DFT results

Al1 As4 In3 in Pmm2, No. 25 by HSE06+D3(BJ) => computed band gap 0.68 eV
gamma-Ni by PBEsol (remark: doubtful) => elastic constant C11 323.4 GPa [measured: C11 = 245 GPa (fcc)]
Ba2 O6 Ti1 Zr1 in P4mm, No. 99, -1% (110) biaxial strain by HSEsol => computed band gap 3.92 eV [measured: unstrained Ba2 O6 Ti1 Zr1 (alloy, Pm-3m): band gap = 3.3 eV (diffuse reflectance)]
B4 Fe3 Ni1 in Imm2, No. 44, +2.4% (010) biaxial strain by PBEsol => volume 8.0 Å³ per atom